Calculations on Na2LiTaNb2O6 (Cmcm) with HSE06 yield a calculated min. direct gap of 2.41 eV. Calculations on Ca3SiO4I2 (P-1) with HSE06 yield a calculated min. direct gap of 4.77 eV and a calculated SOC-corrected band gap of 4.62 eV. Calculations on B4 O8 Si1 (Pba2) with r²SCAN yield a calculated Eg of 7.9 eV. Calculations on Al1 Hf2 Ta1 (Cmcm) with r²SCAN yield a mean atomic volume of 19 Å^3/atom. Calculations on Cs3 Ge2 Pb2 Rb1 (C2) with r2SCAN+rVV10 yield a mean atomic volume of 43 Å^3/atom. Calculations on As1 O4 Sb1 (C2/c) with r2SCAN+rVV10 yield a total magnetic moment per atom of 0.0 Bohr magnetons per atom. With r2SCAN+rVV10, we obtain for Ta9As (Cmcm) a total magnetic moment per atom of 0.0 Bohr magnetons per atom. With r²SCAN, we obtain for the (120) surface of RbB2AsO6 (Pna21) (remark: perhaps lowered by a distortion) a surface energy σ of 0.5 J m⁻². Calculations on In4 S5 (P-3m1) with GGA-PBEsol yield a rigidity modulus of 14 GPa and an elastic modulus (E) of 36 GPa. With HSE06, we obtain for Pb2 Sr1 (P-3m1) a calculated Eg of 0.0 eV. With r²SCAN, we obtain for Sb1 Ta7 (F4132) a calculated Eg of 0.0 eV. With HSE06, we obtain for O8 Re2 Zn1 (P-3m1) a calculated min. direct gap of 5.51 eV. Calculations on Mn1 Ni4 O5 (R-3m) with r2SCAN+U yield a density ρ of 6.48 g cm⁻³ and an E_compound − E_competing phases of 9 meV/atom. Calculations on B2 NiAl (Pm-3m) with r²SCAN yield a total magnetic moment per atom of 0.0 Bohr magnetons per atom. Calculations on CaTeO3 (Pnma) with r²SCAN yield a mean atomic volume of 15 Å^3/atom. When CaTeO3 (P-1) is measured, the volume is 16.45 Å³/atom (275 K, diffraction). Calculations on Sn (Fm-3m) with r2SCAN+rVV10 yield a total magnetic moment per atom of 0.0 Bohr magnetons per atom. Calculations on B8 Ba4 Cl2 I1 Na1 O18 Sc2 (P42nm) with r²SCAN (remark: without LO-TO splitting) yield a highest phonon wavenumber at q = 0 (without LO–TO splitting) of 1424 cm^-1. With r²SCAN, we obtain for a (111)-oriented surface of La2Hf2O7 pyrochlore (remark: may be polar) a surface energy σ of 1.6 J m⁻². Calculations on a (01-12)-oriented surface of Al7 Hf6 (R-3m) with r²SCAN yield an E_vac − EF of 3.9 eV. Calculations on ordered Sn0.25Ge0.25Si0.5 (I-42d) (temperature: 300) with HSE06 yield a c-axis lattice thermal conductivity at 300 K from the Boltzmann transport equation with HSE06 of 52.84 W/m-K and a κL enhancement of the isotopically pure crystal over natural abundance at 300 K in HSE06 of 28.1 %. With r²SCAN, we obtain for a (332)-oriented surface of Ge3 O8 Pb1 (Cmmm) a surface energy σ of 0.9 J m⁻². Calculations on Co1 Fe2 Ir1 (P4/mmm) with r²SCAN yield a maximum local moment m_max of 3.25 μB, a magnetic polarization J of 2.12 T, an abs((N_↑ − N_↓)/(N_↑ + N_↓)) at EF of 63 % and an E(lowest non-FM order) − E(FM) of 21 meV per magnetic atom. With GGA-PBEsol, we obtain for Ga24 La6 Sb29 (P-3m1) a total magnetic moment per atom of 0.0 Bohr magnetons per atom. Calculations on Cd2 P1 Sb3 Sn2 (C2) with r2SCAN+rVV10 yield a rigidity modulus of 22 GPa and an elastic modulus (E) of 58 GPa. Calculations on Cu1 O1 (I41/acd) with r2SCAN+U yield a maximum local moment m_max of 0.64 μB, a magnetic polarization J of 0.00 T and an E(lowest non-FM order) − E(FM) of -73 meV per magnetic atom. Experimentally, Cu1 O1 (monoclinic tenorite, AF1 collinear AFM phase, C2/c) has an ordered moment of 0.68 μB (for Cu, neutron diffraction). Calculations on a (10-10)-oriented surface of Hf3 N12 Sc8 Ta1 (P63/mmc) with r²SCAN yield a surface energy σ of 3.0 J m⁻². With r²SCAN, we obtain for Fe1 Pd4 (I4/m) a compression modulus of 184 GPa. With r²SCAN, we obtain for Be4 Pd1 Pt1 (F-43m) a calculated Eg of 0.0 eV. Calculations on W2SiSe2S4 (P-3m1) (temperature: 300) with Boltzmann equation in r2SCAN+rVV10 yield a mean lattice contribution to the thermal conductivity at 300 K in r2SCAN (r2SCAN+vdW for layered and chain materials) of 44.8 W/m-K, a minimum over directions of the lattice thermal conductivity κl at 300 K from r2SCAN Boltzmann transport of 0.86 W/m-K, a ratio of largest to smallest principal lattice thermal conductivity at 300 K from the phonon Boltzmann equation at the r²SCAN level of 77.74, a mean fractional phonon linewidth at T = 300 K from r²SCAN Boltzmann transport calculations of 0.40 % and a relative coherence contribution to the lattice thermal conductivity at 300 K (BTE, r2SCAN) of 0.00 %. Calculations on a (110)-oriented surface of Cu2 La4 O9 (Pbcn) with r2SCAN+U yield a surface energy σ of 1.1 J m⁻². With r²SCAN, we obtain for Ga3 Ru1 (P42/mnm) a compression modulus of 123 GPa. Calculations on a (211)-oriented surface of Al1 Os2 Ti1 (Fm-3m) with r²SCAN yield an E_vac − EF of 4.5 eV.